{"formula": "ZnCoO3", "sg": "C2/c", "xc": "r²SCAN+U", "modulus of rigidity [GPa]": 57.1, "elastic modulus (E) [GPa]": 155, "Poisson ratio (ν)": 0.35, "mass density [g cm⁻³]": 5.73, "bulk modulus under hydrostatic loading [GPa]": 173, "elastic anisotropy (universal index)": 1.9}
{"formula": "La2Al2I (lanthanum aluminum iodide)", "sg": "P63/mmc", "xc": "r²SCAN+rVV10", "modulus of rigidity [GPa]": 36.9, "elastic modulus (E) [GPa]": 89.8, "Poisson ratio (ν)": 0.22, "mass density [g cm⁻³]": 5.19, "bulk modulus under hydrostatic loading [GPa]": 52.1, "elastic anisotropy (universal index)": 0.20}
{"formula": "ScHf2ZrP4 (scandium hafnium zirconium phosphide)", "sg": "P2/m", "xc": "r2SCAN", "modulus of rigidity [GPa]": 82.8, "elastic modulus (E) [GPa]": 206, "Poisson ratio (ν)": 0.25, "mass density [g cm⁻³]": 7.04, "bulk modulus under hydrostatic loading [GPa]": 136, "elastic anisotropy (universal index)": 1.1}
{"formula": "Ni3Sb2S2", "sg": "I213", "xc": "r2SCAN", "modulus of rigidity [GPa]": 26.1, "elastic modulus (E) [GPa]": 70.8, "Poisson ratio (ν)": 0.35, "mass density [g cm⁻³]": 6.69, "bulk modulus under hydrostatic loading [GPa]": 81.3, "elastic anisotropy (universal index)": 0.05}
{"formula": "FeTi5(PO4)6", "sg": "P1", "xc": "r²SCAN+U", "modulus of rigidity [GPa]": 35.2, "elastic modulus (E) [GPa]": 96.9, "Poisson ratio (ν)": 0.38, "mass density [g cm⁻³]": 3.25, "bulk modulus under hydrostatic loading [GPa]": 127, "elastic anisotropy (universal index)": 1.7}
{"formula": "ZnBe3Te4 (zinc beryllium telluride)", "sg": "P-43m", "xc": "r2SCAN", "modulus of rigidity [GPa]": 36.6, "elastic modulus (E) [GPa]": 90.3, "Poisson ratio (ν)": 0.23, "mass density [g cm⁻³]": 5.19, "bulk modulus under hydrostatic loading [GPa]": 56.6, "elastic anisotropy (universal index)": 0.36}
{"formula": "Zr6C5N", "sg": "C2/m", "xc": "r2SCAN", "modulus of rigidity [GPa]": 183, "elastic modulus (E) [GPa]": 436, "Poisson ratio (ν)": 0.19, "mass density [g cm⁻³]": 6.66, "bulk modulus under hydrostatic loading [GPa]": 237, "elastic anisotropy (universal index)": 0.00}
{"formula": "monoclinic gallium telluride", "xc": "r²SCAN+rVV10", "modulus of rigidity [GPa]": 14.9, "elastic modulus (E) [GPa]": 37.0, "Poisson ratio (ν)": 0.24, "mass density [g cm⁻³]": 5.38, "bulk modulus under hydrostatic loading [GPa]": 19.5, "elastic anisotropy (universal index)": 2.8, "measured": "density 5.44 g/cm³ (monoclinic), bulk modulus 36.1 GPa (high-pressure diffraction)"}